Computed values

When VW4O12 in Immm is calculated with r2SCAN, the formation energy is -2.25 eV per atom.

When beryllium diphosphate in Pnma is calculated with r2SCAN, the formation energy is -2.63 eV per atom.

When half-Heusler SmPtSb is calculated with r2SCAN, the formation energy is -1.34 eV per atom.

When Bi7AlSi8O28 in C2 is calculated with B3LYP, the formation energy is -2.29 eV per atom.

We ran r2SCAN+U+rVV10 on V2O5 in Cm and found that its formation energy is -2.23 eV per atom. When V2O5 (Pmmn) is measured, the formation enthalpy is -1550 kJ/mol (298 K, Kubaschewski thermochemical tables).

When Nb6IrSn in Pm-3 is calculated with r2SCAN, the formation energy is -0.31 eV per atom.

We ran PBE0 on Cs2RbPb4CuF12 in C2/m and found that its formation energy is -2.39 eV per atom.

When CaNd2Ga2O7 in Cc is calculated with r2SCAN, the formation energy is -2.95 eV per atom.

When K2Pt2V2OS7 in Pmn21 is calculated with r2SCAN+rVV10, the formation energy is -1.09 eV per atom.

We ran r2SCAN on Pd48Zn6As in Pmm2 and found that its formation energy is -0.15 eV per atom.

When Hf3Zr5O15 in P1 is calculated with r2SCAN, the formation energy is -3.64 eV per atom.

When Cs2RbMg3F9 in R-3m is calculated with r2SCAN+rVV10, the formation energy is -3.55 eV per atom.

When Hf9C6As4 in P-3m1 is calculated with r2SCAN, the formation energy is -1.00 eV per atom.

When SrPbSe2 in Fd-3m is calculated with HSEsol, the formation energy is -1.43 eV per atom.

When calcium zirconium sulfide in R-3 is calculated with r2SCAN, the formation energy is -2.03 eV per atom.

When RhIr4 in I4/m is calculated with PBEsol, the formation energy is -0.02 eV per atom.